Simulation summary

Formula, Space group, Case, Theory, Remark, Result, experiment
Ag₂CuAl, "P3m1, #156", -, DFT-LDA, doubtful, mean Fermi velocity ⟨vF⟩ 9.261 10⁵ m/s, -
K₅SnAs₃, "P2₁/c, #14", "biaxial ε∥ = -0.5%, (001) plane", DFT (PBEsol), -, atomic volume 32 A^3/atom, "unstrained K5SnAs3 (P21/c): volume 32.29 Å³/atom (293 K, diffraction)"
BAl₂Sb₃, "P3m1, #156", -, vdW-DF-C09, doubtful, density of states within about 0.2 eV of the Fermi energy 0.030 states/eV per atom, -
VCr2AlO6, R3, -1% biaxial strain in the (0001) plane, HSEsol, not the ground state, magnetization M 0.8 Bohr magnetons per atom, -